monoclinic VCuO3 (space group C2/m); r2SCAN; volume per atom: 11 Å3/atom
orthorhombic PdAgO3 (space group Cmmm); PBEsol; volume per atom: 12 Å3/atom
KMnS2 (space group I-4m2); r2SCAN; ΔE_f: -1.1 eV per atom
monoclinic Cu3LiO4 (space group C2/m); r²SCAN+rVV10; density ρ: 5.70 g/cm3; formation energy ΔE_cp relative to the most competing phases: 66 meV/atom; E_coh: 4.17 eV per atom
LaOs2Si2 (space group I4/mmm); r2SCAN; density ρ: 10.50 g/cm3; E_coh: 6.38 eV per atom; Fermi-level density of states: 0.52 per eV per atom
trigonal Nb4BC4 (space group P3m1); r2SCAN; density ρ: 7.59 g/cm3; E_coh: 7.32 eV per atom; Fermi-level density of states: 0.346 per eV per atom
hexagonal SnScLi (space group P63/mmc); r2SCAN; maximum local magnetic moment: 0.10 μB; net magnetization: 0.02 T; absolute spin polarisation at the Fermi level: 13 %; E(lowest non-FM order) − E(FM): 1.3 meV per magnetic atom
Ba3In2O5Br (space group P4/mmm); r²SCAN+rVV10; magnetic moment per atom: 0.0 μ_B/atom
tetragonal Co2MnP (space group I-4); r2SCAN; volume per atom: 11 Å3/atom
orthorhombic PtNiTa (space group Ama2); r2SCAN; volume per atom: 15 Å3/atom
cubic Sn6Rh16Si7 (space group Fm-3m); r2SCAN; volume per atom: 15 Å3/atom
hexagonal CuScGe (space group P-62m), compare: elements; RPBE; GGA-RPBE atomic volume: 16.92 Å3/atom; formation energy computed using the RPBE functional: -0.632 eV per atom
tetragonal Ru2Tc2ThB4 (space group P42), wavelength: 633, thickness: 10; r2SCAN; CIELAB chroma C*_ab: 1; integrated solar absorptance A_sol of an optically flat surface: 47 %; light transmittance τ_v for a 10-nm-thick layer: 18 %; width of the photon-energy range with indefinite permittivity: 0.00 eV
Na2RuSbO6 (space group R-3); r2SCAN; volume per atom: 13 Å3/atom
tetragonal ThSO4F2 (space group P4/n); r2SCAN; volume per atom: 15 Å3/atom
NaCuO2 (space group C2/m); r²SCAN+rVV10; volume per atom: 11 Å3/atom; vs expt.: volume = 11.44 Å³/atom (diffraction)
tetragonal MoEuO4 (space group I41/a); PBE; maximum local magnetic moment: 6.54 μB; net magnetization: 0.95 T; absolute spin polarisation at the Fermi level: 100 %; E(lowest non-FM order) − E(FM): 7 meV per magnetic atom
Li5Pd (space group P63/mmc); PBE; magnetic moment per atom: 0.0 μ_B/atom
cubic CuMn12Lu10C18 (space group I-43m); r2SCAN; magnetic moment per atom: 0.0 μ_B/atom
hexagonal Hg3Ca (space group P63/mmc); r2SCAN; ΔE_f: -0.4 eV per atom; vs expt.: formation enthalpy = -180 kJ/mol (298 K, Knudsen effusion mass spectrometry)
rhombohedral EuB3O6 (space group R3); r2SCAN; magnetic moment per atom: 0.6 μ_B/atom
Mg9Ni4Al2O16 (space group P4/mmm); r²SCAN+U; density ρ: 4.39 g/cm3
defect chalcopyrite In2HgTe4; DD-RSH-CAM with spin-orbit coupling; calculated bandgap energy: 1.3 eV; vs expt.: band gap = 0.86 eV (defect chalcopyrite (uncertain), 298 K)
Ni9O10 (space group C2/m); r²SCAN+U; maximum local magnetic moment: 1.69 μB; absolute spin polarisation at the Fermi level: 100 %; E(lowest non-FM order) − E(FM): -53 meV per magnetic atom
orthorhombic NbScBO (space group Pmmn); PBE; bulk modulus B: 207 GPa
tetragonal AlZn2LiTe4 (space group I-42m); r2SCAN; density ρ: 4.80 g/cm3; formation energy ΔE_cp relative to the most competing phases: 8 meV/atom; E_coh: 2.85 eV per atom
K2NiFe(CN)6 (space group Fm-3m); r2SCAN; ΔE_f: -0.1 eV per atom
tetragonal Be4P2Se (space group I-4m2); diffusion Monte Carlo on cohesion (with LDA's fixed nodes); cohesive energy E_coh from diffusion quantum Monte Carlo: 3.76 eV per atom
triclinic Hf5Sc2O13 (space group P1); PBE; ΔE_f: -3.4 eV per atom
cubic Au3IrGd4 (space group Im-3m); r2SCAN; ΔE_f: -0.8 eV per atom
NaCrPO4 (space group P42/m); r²SCAN+U; magnetic moment per atom: 0.0 μ_B/atom
cubic Al2TcTi (space group Fm-3m); r2SCAN; magnetic moment per atom: 0.0 μ_B/atom